Computed values

crystal, space group, system, lab value, functional, remark, result
Pt3IrAl4, R3, +2% uniaxial strain along [0001], -, PBEsol, -, volume 14.4 Å³ per atom
SrNiOTe, Cmcm, at 6 GPa, -, PET-OMat-S (machine-learned potential), doubtful: it relaxed to a cell whose proportions differ from the given one's by over 8%, volume 19.9 Å³ per atom
trigonal Te, P3121, -, highest zone-centre phonon = 142 cm⁻¹ (Raman), PBE+D3(BJ), without LO-TO splitting, top optical phonon 127 cm⁻¹
YInN2, R-3m, -, -, mBJ, -, mean electron mass 0.24 electron masses
Pt4SSe4Te3, Cm, +3.6% biaxial strain in the (001) plane, -, vdW-DF-cx, -, density of states within about 0.4 eV of the Fermi level 0.284 states/eV per atom
B2 MgPd, -, -, volume = 15.78 Å³/atom (diffraction), EAM (force field), -, volume 18.0 Å³ per atom
ScSb3Se3Te3, Cm, at 3 GPa, -, HSE06, -, calculated band gap 0.55 eV
TiVC2, R-3m, -, -, PBEsol, -, density of states within about 0.2 eV of the Fermi level 0.407 states/eV per atom; mean Fermi velocity 4.127 10⁵ m/s